G0W0 from r²SCAN predicts that AgAlSnTe4 [I-4] has a bandgap calculated with G0W0 of 1.41 eV.
G0W0 from r²SCAN predicts that ZrSi<sub>2</sub>O<sub>6</sub> [C2/c] has a bandgap calculated with G0W0 of 8.29 eV.
G0W0 from r²SCAN gives Pb<sub>6</sub>GeO<sub>8</sub> [F-43m] a bandgap calculated with G0W0 of 3.69 eV.
G0W0 from r²SCAN gives MgLi<sub>2</sub>SiSe<sub>4</sub> [Pmn2<sub>1</sub>] a bandgap calculated with G0W0 of 4.44 eV.
G0W0 from r²SCAN gives Sr<sub>2</sub>GeO<sub>4</sub> [P2<sub>1</sub>/c] a bandgap calculated with G0W0 of 6.50 eV.
G0W0 from r²SCAN predicts that Ca<sub>2</sub>GeO<sub>4</sub> [Pbam] has a bandgap calculated with G0W0 of 5.35 eV.
G0W0 from r²SCAN predicts that B4 MgS has a bandgap calculated with G0W0 of 5.62 eV.
G0W0 from r²SCAN gives InAsSe [Pnma] a bandgap calculated with G0W0 of 1.33 eV.
G0W0 from r²SCAN gives Zn3V2O8 [Cmce] a bandgap calculated with G0W0 of 4.71 eV. When it is measured, the band gap is 2.96 eV (powder, UV-vis absorption edge with integrating sphere).
G0W0 from r²SCAN predicts that As4Te3Se3 [Cm] has a bandgap calculated with G0W0 of 0.54 eV. When As2Se1.5Te1.5 (alloy, amorphous) is measured, the optical gap is 0.94 eV (optical absorption edge).
G0W0 from r²SCAN predicts that Au<sub>2</sub>SrF<sub>8</sub> [I422] has a bandgap calculated with G0W0 of 6.54 eV.
G0W0 from r²SCAN gives spinel MgEr<sub>2</sub>Se<sub>4</sub> (remark: 4f levels left out) a bandgap calculated with G0W0 of 3.05 eV.